Computed values

Calculations on ordered Cs0.2Rb0.4K0.4Br (Immm, orthorhombic) with r2SCAN+rVV10 yield a crystal density of 3.28 g/cm3, an energy relative to competing phases of 19 meV per atom and an energy of cohesion of 3.15 eV/atom.

With r2SCAN, we obtain for NaMn2AsS (P2/m, monoclinic) a net magnetic moment μ of 0.00 Bohr magnetons per atom.

With r2SCAN+rVV10, we obtain for BiCoO3 (R-3, rhombohedral) a crystal density of 7.61 g/cm3, an energy relative to competing phases of 85 meV per atom and an energy of cohesion of 4.50 eV/atom.

With r2SCAN+U, we obtain for LiMg2MnO4 (C2/c) an enthalpy of formation of -2.54 eV/atom.

With r2SCAN, we obtain for TcO(SO4) (C2/c) an enthalpy of formation of -1.42 eV/atom.

With r2SCAN, we obtain for Fe3Ni (P4/mbm, tetragonal) a net magnetic moment μ of 2.27 Bohr magnetons per atom.

Calculations on Ra2HfWO6 (P4/mbm) with r2SCAN+U yield an average volume per atom of 14.6 Å³/atom.

Calculations on Cs2PtSb2 (Cmmm) with PBE yield an enthalpy of formation of -0.46 eV/atom.

Calculations on LiLuSn (P6_3mc, hexagonal) with r2SCAN yield a crystal density of 7.63 g/cm3, an energy relative to competing phases of -64 meV per atom, an energy of cohesion of 3.72 eV/atom and a N(E_F) of 0.19 per eV per atom.

With r2SCAN, we obtain for Fr5Cu4O9 (Immm, orthorhombic) an average volume per atom of 23.7 Å³/atom.

Calculations on KMoF4 (P2_1, monoclinic) with r2SCAN yield an average volume per atom of 15.8 Å³/atom.

Calculations on cubic Laves phase HfW2 with r2SCAN yield a crystal density of 16.61 g/cm3, an energy relative to competing phases of -166 meV per atom, an energy of cohesion of 7.60 eV/atom and a N(E_F) of 0.36 per eV per atom. As measured, HfW2 (Fd-3m) has a density of 16.8 g/cm³ (approximate).

With r2SCAN, we obtain for MnCoB2 (Pmc2_1, orthorhombic) a largest site-resolved magnetic moment of 2.19 μB, a saturation magnetic polarisation J_s of 0.84 T, an absolute value of the spin polarization at E_F of 49 % and an energy advantage of parallel spin alignment over the best alternative arrangement of 48.3 meV per magnetic atom. Experimentally, Co0.5Mn0.5B (alloy, Pnma) has a saturation moment per atom of 0.4245 μB (VSM).

With r2SCAN+rVV10, we obtain for PbAu2SeS (P2_12_12_1, orthorhombic) a crystal density of 9.63 g/cm3, an energy relative to competing phases of 37 meV per atom and an energy of cohesion of 3.57 eV/atom.

Calculations on EuMnSi (P6_3/mmc, hexagonal) with r2SCAN yield an enthalpy of formation of -0.38 eV/atom.

With r2SCAN+rVV10, we obtain for Hg3Mn2Te2Cl6 (P-3m1, trigonal) a calculated smallest direct gap of 2.34 eV.

With r2SCAN, we obtain for Zr3Bi (I-4) a net magnetic moment μ of 0.00 Bohr magnetons per atom.

With AFQMC on cohesion (against r2SCAN+rVV10), we obtain for Be3As2 (I-42d, tetragonal) an AFQMC correction to the cohesive energy of -0.26 eV/atom.

With PBE, we obtain for HfTi3Ge (I4/mmm, tetragonal) an enthalpy of formation of -0.38 eV/atom.

With r2SCAN+U, we obtain for SrCoTc2O6 (R3, rhombohedral) a crystal density of 6.27 g/cm3 and an energy relative to competing phases of 85 meV per atom.

With DD-r2SCANH with spin-orbit coupling, we obtain for NaTlS2 (P6_3/mmc, hexagonal) a minimum direct energy gap less the fundamental gap with the dielectric-dependent hybrid DD-r²SCANH of 0.14 eV.

With r2SCANh, we obtain for Ba2EuNiTa2O9 (P-3m1, trigonal) a calculated bandgap energy of 1.50 eV.

Calculations on Rb3LuBr6 (R3, rhombohedral) with r2SCAN0 yield a calculated smallest direct gap of 6.71 eV, a crystal density of 3.73 g/cm3 and an energy relative to competing phases of -7 meV per atom.

Calculations on Tl3TaSe6 (C2) with r2SCAN yield a crystal density of 6.43 g/cm3, an energy relative to competing phases of 43 meV per atom and an energy of cohesion of 3.47 eV/atom.